Calculated properties

SiGe (#187), (10-10)-plane biaxial strain: +1.5%; GW (G0W0@r2SCAN); calculated band gap: 0.85 eV [experiment: Si0.5Ge0.5 (alloy, amorphous): optical gap 1.43 eV (film, hydrogenated a-Si,Ge:H, about 50 at.% Ge, magnetron sputtered, Tauc plot)]
FePd6Sb (#123), +3% (001) biaxial strain, out-of-plane dimension fixed; LDA; density of states within about 0.2 eV of the Fermi level: 0.840 states/eV per atom; spin polarisation near the Fermi level: -43.66 %; largest spin moment on one atom: 3.276 μB; energy relative to the unstrained cell: 32.39 meV/atom; mean in-plane stress, positive in tension: 11.07 GPa
MnFePtNi5 (#38); PBEsol; formation energy: -0.13 eV/atom
ReFeGe (#194), at the lattice parameters of MnFeGe; WC; calculated band gap: 0.00 eV
SnNi3 (#139); r²SCAN; volume: 12.6 Å³/atom [experiment: SnNi3 (Fm-3m): volume 13.37 Å³/atom (diffraction)]
Ti4Si2CN (P-3m1); MS1; volume: 12.6 Å³/atom
Nb3VS8 (P-6m2); r2SCAN+D3(BJ); volume: 18.9 Å³/atom
MgCdSeTe (#160), +2% (10-10) biaxial strain, out-of-plane dimension fixed; PBEsol; calculated band gap: 0.80 eV
GaIn5As3Sb3 (#25), uniaxial strain ε = +3.6% along [100]; PET-OMat-S (machine-learned potential); volume: 32.4 Å³/atom
rhombohedral LaAlO3 (R-3c), +1% biaxial strain in the (10-10) plane; PBEsol; volume: 10.9 Å³/atom [experiment: unstrained LaAlO3 (R-3c): volume 10.85 Å³/atom (diffraction)]
LaBiAl2O6 (#123); WC; electron effective mass: 0.41 m_e
Ag2AuCu5 (Immm); EAM (force field); bulk modulus: 118 GPa